## TaW6Mo (space group P4/mmm)
EAM (force field) results
volume: 16.1 Å³ per atom

## Co3Ag2Cu2 (space group Cm), at 15 GPa
EAM (force field) results
volume: 12.1 Å³ per atom

## tin ditelluride (SnTe2) (space group P2_1/c)
rev-vdW-DF2 results
volume: 35.4 Å³ per atom

## LuHBrI (space group P-3m1)
LDA results
volume: 21.6 Å³ per atom

## Cs2TlCl3 (space group Immm)
PET-OMAD-S (machine-learned potential) results
volume: 37.5 Å³ per atom

## C2H6N10O2 (space group P-1)
HSE06+D3(BJ) results
volume: 9.1 Å³ per atom
measured: volume = 8.73 Å³/atom (153 K, diffraction)

## Au4Ga (space group I-42m)
BEEF-vdW results
volume: 20.1 Å³ per atom

## Sr3NiO (space group Pm-3m)
r²SCAN results
volume: 25.8 Å³ per atom